Simulation summary

K$_{2}$Cu$_{2}$Te$_{5}$ (Cmcm) by r2SCAN+rVV10 => bulk modulus 28 GPa
RbBiS$_{2}$ (R-3m) by r2SCAN+rVV10 => bulk modulus 44 GPa
MnTi3Se6 (R-3) by r2SCAN => bulk modulus 51 GPa
HfTi$_{2}$N$_{4}$ (Fd-3m) by r2SCAN => bulk modulus 239 GPa
RbLuO2 (R-3m) by r2SCAN => bulk modulus 94 GPa
SmCuAl (P-62m) by PBEsol => bulk modulus 84 GPa
BiZn$_{2}$VO$_{6}$ (Pnma) by r2SCAN => bulk modulus 96 GPa
SrN2 (I4/mmm) by r2SCAN => bulk modulus 75 GPa; vs expt.: bulk modulus = 78 GPa (298 K, synchrotron powder XRD in a diamond-anvil cell)